{"compound": "Si4CGe3", "space_group": "Cm", "method": "MACE-MPA-0 (machine-learned potential)", "average volume per atom [A^3/atom]": 18.4}
{"compound": "Ba2ThCu2S5", "space_group": "C2/m", "experimental value": "volume = 23.49 Å³/atom (100 K, diffraction)", "method": "PBEsol", "average volume per atom [A^3/atom]": 22.9}
{"compound": "Mg2ZnNiO4", "space_group": "Pm", "method": "HISS", "average volume per atom [A^3/atom]": 11.7}
{"compound": "BaPdIn", "space_group": "C2/m", "method": "PET-OMat-S (machine-learned potential)", "average volume per atom [A^3/atom]": 30.5}
{"compound": "Pd6SnTe2", "space_group": "P-62m", "method": "PBEsol", "average volume per atom [A^3/atom]": 17.2}
{"compound": "Ca2CuAu", "space_group": "Cmmm", "method": "SevenNet-0 (machine-learned potential)", "average volume per atom [A^3/atom]": 23.3}
{"compound": "Cs4RbNaAs2", "space_group": "Amm2", "method": "PET-OMAD-S (machine-learned potential)", "average volume per atom [A^3/atom]": 41.3}
{"compound": "Ir4P5N3", "space_group": "P1", "method": "PBEsol", "average volume per atom [A^3/atom]": 12.8}
{"compound": "Fe5Mn2Ni5", "space_group": "C2/m", "method": "PET-OMat-S (machine-learned potential)", "average volume per atom [A^3/atom]": 11.2}
{"compound": "SrLaCa2Au4Ga4", "space_group": "C2/m", "method": "PBEsol", "average volume per atom [A^3/atom]": 22.0}
{"compound": "CaMnRuGe2", "space_group": "I-4m2", "method": "PET-OMat-S (machine-learned potential)", "average volume per atom [A^3/atom]": 18.1}
{"compound": "Cs2BiF6", "space_group": "P-3m1", "method": "r2SCAN", "average volume per atom [A^3/atom]": 20.4}
{"compound": "Ag2In2Se3S", "space_group": "Pc", "method": "PBEsol", "average volume per atom [A^3/atom]": 26.4}
{"compound": "Hf2Cu2GeSiBi2", "space_group": "P-4m2", "method": "r2SCAN", "average volume per atom [A^3/atom]": 19.4}
{"compound": "TaPd5Ag2", "space_group": "Fmmm", "method": "MACE-MPA-0 (machine-learned potential)", "average volume per atom [A^3/atom]": 16.1}
{"compound": "ordered Sr2Al1.5Ga1.5", "space_group": "Amm2", "method": "r2SCAN", "average volume per atom [A^3/atom]": 29.1}
{"compound": "UGeTe", "space_group": "I4/mmm", "experimental value": "volume = 24.73 Å³/atom (diffraction)", "method": "MACE-MPA-0 (machine-learned potential)", "average volume per atom [A^3/atom]": 24.7}
{"compound": "Li2BaP2", "space_group": "Fmmm", "method": "r2SCAN-L", "average volume per atom [A^3/atom]": 19.7}
{"compound": "LaYSc2Zn2In2", "space_group": "P-4m2", "method": "r2SCAN", "average volume per atom [A^3/atom]": 24.0}
{"compound": "V2CrMn", "space_group": "Fm-3m", "method": "PBEsol", "average volume per atom [A^3/atom]": 11.7}
{"compound": "inverse Heusler Fe2CoSi", "method": "r2SCAN+rVV10", "average volume per atom [A^3/atom]": 10.7}
{"compound": "Ni3Al", "space_group": "Pmmn", "method": "EAM (force field)", "average volume per atom [A^3/atom]": 12.1}
{"compound": "V4TiNbGa4", "space_group": "P4/m", "method": "PET-MAD-S 1.6 (machine-learned potential)", "average volume per atom [A^3/atom]": 14.7}
{"compound": "Cd2SnSe4", "space_group": "Fmm2", "method": "HSE06", "average volume per atom [A^3/atom]": 30.4}